At the r2SCAN with HSE06 band edges level, a native Mo interstitial (Mo_i) in hexagonal MoO3 (#176) (remark: further charges may be stable) shows a (6+/5+) thermodynamic transition level above the valence band edge of 1.19 eV, a (6+/5+) thermodynamic transition level below the conduction band edge of 3.13 eV, a (5+/3+) thermodynamic transition level above the valence band edge of 2.09 eV, a (5+/3+) thermodynamic transition level below the conduction band edge of 2.23 eV, a (3+/1+) thermodynamic transition level above the valence band edge of 2.24 eV and a (3+/1+) thermodynamic transition level below the conduction band edge of 2.08 eV.
According to r²SCAN, the (101) surface of HfNiGe (Pnma) (ending in Ge over Hf) has a direction-averaged surface stress (tensile positive) of 1.6 N/m.
According to r2SCAN with HSE06 band edges, a H interstitial defect (H_i) in wurtzite BeSe (in the growth limit that most favours this defect) has a formation energy at the VBM for charge state +1 of 1.25 eV and a formation energy at the VBM for charge state -1 of 4.18 eV.
According to r2SCAN with HSE06 band edges, N on O's site in Ba2Ca(BO3)2 (C2/m) (site 8j at 0.02 0.28 0.27) has a luminescence band width at 300 K for capture of an electron by the defect with charge 0 of 0.70 eV.
According to HSE06, the (01-12) surface plane of rhombohedral Ba4ZrO6 (#167) (outermost layer half a layer of Ba, subsurface O, from the bulk band edges) has an IP of 3.2 eV.
According to r²SCAN, tetragonal Sr2SnO4 (#138) has a calculated lowest direct bandgap of 3.62 eV and a calculated energy gap including spin-orbit interaction of 3.62 eV. In the lab, Sr2SnO4 (Cmce) shows an optical gap of 4.6 eV (roughly, at an unstated temperature, by optical absorption).
At the HSE06 level, a substitutional Li impurity at the Hg site (Li_Hg) in monoclinic Ag2HgSnTe2S2 (#5) shows a (0/1-) thermodynamic transition level above the valence band edge of 0.12 eV and a (0/1-) thermodynamic transition level below the conduction band edge of 0.53 eV.
At the r2SCAN+rVV10 with HSE06 band edges level, a substitutional Zr impurity at the Bi site (Zr_Bi) in orthorhombic BiO(IO3) (#29) shows a full width at half maximum of the emission band at 300 K for hole capture at charge -1 of 0.54 eV.